Computed values

[r²SCAN+rVV10] CHf₂Pb MAX phase: density = 13.48 g/cm³, energy above competing phases = -39 meV/atom, cohesive energy = 6.80 eV/atom, states at Fermi level = 0.37 per eV per atom
[r²SCAN+rVV10] S₁₀Ta₄Ti in C2/m, #12: energy of formation = -1.3 eV per atom
[DFT (r2SCAN)] Al₃Dy₂Fe₁₄ in R-3m, #166: energy of formation = -0.1 eV per atom
[hybrid DFT (HSE06)] RbCuZrSe3 in Cmcm: calculated band gap = 1.0 eV [experiment: band gap = 0.95 eV (diffuse reflectance)]
[RPBE] Ge₆HfMn₆ in P6/mmm, #191, (10-10) surface plane: surface energy = 1.4 J/m²
[DFT (r2SCAN)] IrO₄Ru in Cmmm, #65, (1 0 0) surface plane: surface energy = 1.7 J/m²
[DFT (r2SCAN)] Bi₂F₄O in C2/c, #15: bulk modulus = 54 GPa
[DFT (r2SCAN)] HfMnNi₆ in P6₃/mmc, #194: density = 10.19 g/cm³, energy above competing phases = 58 meV/atom, cohesive energy = 4.98 eV/atom, states at Fermi level = 0.67 per eV per atom
[DFT (r2SCAN)] Cd₂Se₃Zn in Imm2, #44: volume = 27 Å³ per atom
[HSEsol] ordered Mg₀.₂₅Cd₀.₇₅Te in P-43m, #215: calculated least direct gap = 1.92 eV, calculated band gap with spin-orbit coupling = 1.62 eV, density = 5.36 g/cm³, energy above competing phases = 2 meV/atom
[DFT (r2SCAN)] Ge₂Ta in Pnma, #62, (0 0 1) surface plane: work function = 4.5 eV
[HSE06+D3] AsInTeZn in R3m, #160: net moment = 0.0 μB per atom
[r²SCAN+U+rVV10] Cr₅O₁₆P₄ in P-1, #2: energy of formation = -2.3 eV per atom
[r²SCAN, with HSE06's ε∞] perovskite CaCrO₃: static permittivity = 38
[r²SCAN+rVV10] Al₂BeO₄ in Pnma, #62: net moment = 0.0 μB per atom
[DFT (r2SCAN)] Al₄As₄CdS in Cm, #8: net moment = 0.0 μB per atom
[r²SCAN with the RPA's correction] tetragonal MoO₄Sr, V_O⁰ center: energy of a vacancy of O with the RPA's correction = 5.16 eV
[HSEsol] CeF₆NaRb₂ in Fm-3m, #225: calculated band gap = 3.4 eV
[DFT (r2SCAN)] Y3SiN2 in P63/mmc, (10-11) surface: surface energy = 1.3 J/m²
[DFT (r2SCAN)] La3Pt5 in P-62m, (20-21) surface: surface energy = 1.2 J/m²
[r²SCAN+rVV10] AcGaO₃ in Pm-3m, #221: density = 9.42 g/cm³, energy above competing phases = -85 meV/atom, cohesive energy = 6.13 eV/atom
[r²SCAN (on a learned potential's structures, which DFT didn't relax again where its forces were small, with any size correction from that potential's own relaxations)] Al₂Ga₂GeO₈ in C2/m, #12: migration barrier for interstitial H in all three directions = 1.779 eV
[r²SCAN+U] HfO₄V in P2/c, #13, face: (0 1 1): overpotential of oxygen evolution = 1.53 V, free energy of the step from OH to O = 0.19 eV, free energy of adsorbed OH = -0.36 eV
[DFT (r2SCAN)] MgPd₆Sb in Fm-3m, #225, (1 1 0) surface plane: surface energy = 1.5 J/m²